When a 2D slab of LaZrBr2 (isotropic in-plane strain of +3.6%) is calculated with DFT (r2SCAN), the DOS near E_F (about ±0.2 eV) is 1.071 states/eV per atom, the E_strain is 17.11 meV/atom and the mean normal membrane stress (tension positive) is 2.460 N/m.
When yttrium scandate (space group P3m1) is calculated with MACE-MPA-0+D3(BJ) (machine-learned potential), the volume is 12 A^3/atom.
We ran r2SCAN+rVV10 on platinum disulfide (space group P-3m1) (+1% equibiaxial strain in (0001)) (remark: doubtful: it relaxed to a cell whose proportions differ from the given one's by over 8%) and found that its volume is 19 A^3/atom. Measurements on unstrained PtS2 (P-3m1) find a volume of 18.26 Å³/atom (diffraction).
When cubic zirconium nitride (ε_[001] = -0.75%, uniaxial) is calculated with MACE-MPA-0 (machine-learned potential) (remark: without LO-TO splitting), the highest optical phonon frequency at Γ is 426 cm⁻¹.
When Ga3AlAs4 (space group Pmm2) (+3% uniaxial strain along [100]) is calculated with HSE06@PBE, the computed lowest direct bandgap is 1.298 eV. When Ga0.75Al0.25As (alloy, F-43m) is measured, the band gap is 1.81 eV (film, 300 K, direct, reflectivity).
When Janus SnSSe (+1% equibiaxial strain in (0001)) is calculated with PBE0, the computed band-gap energy is 2.0 eV. In the lab, SnSSe (alloy, P-3m1) shows a band gap of 1.59 eV (nanostructure, diffuse reflectance).
We ran SevenNet-l3i5 (machine-learned potential) on Al2BiSe4 (space group P4/nnc) and found that its formation energy per atom is -0.8 eV atom⁻¹.
We ran DFT (r2SCAN) on white tin (tin) and found that its DOS near E_F (about ±0.2 eV) is 0.444 states/eV per atom and its Fermi velocity averaged over the Fermi surface is 13.30 10⁵ m/s.
When In2GaAlN4 (space group I-42m) is calculated with DFT (PBE), the volume is 13 A^3/atom.
When L21 Ni2CuSn is calculated with MACE-MPA-0 (machine-learned potential), the polycrystalline shear modulus in the Voigt-Reuss-Hill approximation is 27.97 GPa, the VRH Young's modulus is 79.08 GPa, the stiffness matrix element C11 is 153.3 GPa, the stiffness matrix element C12 is 152.2 GPa, the stiffness matrix element C44 is 90.65 GPa and the Poisson's ratio (Voigt–Reuss–Hill average) is 0.414.
When AlGaN2 (space group P3m1) (-1% equibiaxial strain in (11-20)) is calculated with DFT (r2SCAN), the volume is 11 A^3/atom.
When anatase-type zirconium dioxide is calculated with DFT (PBEsol), the formation energy per atom is -3.5 eV atom⁻¹. When ZrO2 (phase not stated) is measured, the formation enthalpy is -1097 kJ/mol (298 K).
We ran DFT (PBEsol) on 24R-silicon carbide (space group R3m) and found that its computed band-gap energy is 1.6 eV. When it is measured, the band gap is 2.73 eV (24R, indirect, exciton energy gap (exciton binding energy not added), low temperature, optical absorption and luminescence).
When PZT 50/50 (space group P4/mmm) (at the lattice parameters of Ba2ZrTiO6) is calculated with hybrid DFT (HSE06), the computed band-gap energy is 3.3 eV.
When MgNb2O6 (space group P-421m) (+2.25% uniaxial strain along [110], other dimensions held) is calculated with DFT (PBE), the average nearest-neighbor distance is 1.944 Å, the minimum first-shell coordination distance d_min of O is 1.837 Å and the maximum first-shell O–neighbour separation r_max is 2.260 Å.
We ran DFT (PBEsol) on cubic perovskite yttrium orthoaluminate (space group Pm-3m) and found that its cell parameter a is 3.672 Å, its mass per unit volume is 5.498 g/cm3, its average nearest-neighbor distance is 1.988 Å, its minimum first-shell coordination distance d_min of O is 1.836 Å and its maximum first-shell O–neighbour separation r_max is 1.836 Å. Measurements on YAlO3 (orthorhombic perovskite, Pnma) find a density of 5.35 g/cm³.